Computed values

| Formula | Symmetry | Case | Functional | Computed energy band gap [eV] | experiment |
|---|---|---|---|---|---|
| alpha-BeI2 | Ibam | - | r²SCAN+D3(BJ) | 4.27 | - |
| RuNiP | P6̄2m, #189 | - | r2SCAN | 0.00 | - |
| cubic CsVF₃ | - | - | r2SCAN | 2.82 | - |
| TiNb₃C₂ | P3m1, #156 | - | LDA | 0.00 | - |
| Ga₃Al₄As₇ | R3m, #160 | - | optB86b-vdW | 0.94 | - |
| Pb₆SSeTe₄ | P3m1, #156 | - | HISS | 1.17 | - |
| SrPdRuGe₂ | I4̄m2, #119 | - | LDA | 0.00 | - |
| NiAs-type IrSn | - | - | HSE06 | 0.00 | - |
| In2AlAsSb2 | I-4m2 | - | TPSSh | 0.69 | - |
| Rb₂PdO₂ | Immm, #71 | - | DD-PBE0 | 3.59 | - |
| La₄Y₄Bi₃Sb | I4mm, #107 | - | HSE06 | 0.00 | - |
| α-Si₃N₄ | - | [0001], [112̄0] shear strain component = +4.5% | evGW@r²SCAN | 6.73 | unstrained Si3N4 (P31c): optical gap 5.6 eV (powder, diffuse reflectance edge) |
| NaBa4CuC2O10 | I-42m | at 3 GPa | r2SCAN | 1.60 | - |
| YPdP | P63/mmc | +3% biaxial strain in the (0001) plane, other dimensions held | PBEsol | 0.00 | - |
| ordered In₀.₅Ga₀.₅P₀.₅As₀.₅ | Pmm2, #25 | -3.6% axial strain in the [001] direction | HSE06 | 1.24 | - |
| AlB₃N₃Sb | R3m, #160 | - | HSE06 | 0.00 | - |
| SrO | P63/mmc | - | PBEsol | 2.95 | SrO (phase not stated): band gap 5.7 eV (indirect, approximate) |
| SrO₂ | Cmcm, #63 | +2.25% axial strain in the [001] direction | HSE06 | 4.42 | - |
| La₄Te₃SeCl₄ | Fmm2, #42 | - | r2SCAN | 2.37 | - |
| Zn2AlNO2 | Cmc21 | - | PBE0 | 3.97 | - |
| Ge₂N₂O | I4/mmm, #139 | - | r²SCAN+rVV10 | 0.00 | - |
| rock-salt CsF | Fm-3m | +0.8% uniaxial strain along [001] | LDA | 5.06 | unstrained CsF (NaCl structure, Fm-3m): band gap 9.8 eV |
| As₂SSe₂ | R3̄m, #166 | (0001) biaxial strain, ε = -2.25% | HSE06+D3(BJ) | 0.92 | unstrained As2SSe2 (amorphous): optical gap 1.94 eV |
| ZnO | - | -2.25% (101̄0) biaxial strain, out-of-plane dimension fixed | DD-r²SCANH | 3.48 | unstrained ZnO (wurtzite, P63mc): band gap 3.37 eV |
| AgSbSn | Amm2, #38 | - | HISS | 0.00 | - |
| orthorhombic BaSi₂ | Pnma, #62 | (010) biaxial strain, ε = -1.6% | PBEsol0 | 1.88 | unstrained BaSi2 (orthorhombic, BaSi2 type, Pnma): band gap 1.3 eV (300 K, indirect; one of two listed values) |
| LaNi₂Ge₂ | I4/mmm, #139 | - | HSE12 | 0.00 | band gap 0 eV (a metal, no gap) |
| Ti₄NbMo₃C₄ | R3m, #160 | - | HSE06 | 0.00 | - |
| SiSe2 | I-42d | - | DSH | 3.65 | SiSe2 (phase not stated): band gap 2.4 eV |
| Sr₂PdAl | R3m, #160 | - | HSE06 | 0.00 | - |
| Y2In2Se3S3 | Cm | - | BEEF-vdW | 0.65 | - |
| V₃Ir₅ | Amm2, #38 | - | MS-B86bl | 0.00 | - |